Simulation summary

Compound; Symmetry; Case; lab value; Theory; Volume [Å³ per atom]
trigonal Nb2W; P-3m1; -; -; r²SCAN; 17
monoclinic ordered In0.6Ga0.4N; Cm; ε_[010] = +1.5%, uniaxial; -; GFN1-xTB (tight binding); 15
delafossite CuO2Sc; R-3m; -; volume 12.75 Å³/atom (diffraction); PET-MAD-S 1.6 (machine-learned potential); 13
B2AlP2As; P3m1; -; -; PBEsol; 15
tetragonal GePt2SiTi2; P-4m2; biaxial ε∥ = -0.8%, (001) plane; -; PBE; 17
rhombohedral C3Si; R3m; -; -; PBE; 8
orthorhombic ordered Ge0.25Si0.75O2; Pmmm; P = 10 GPa; -; LDA; 8
Pb4Te3S; Cmmm; -; -; PET-OMAD-S (machine-learned potential); 29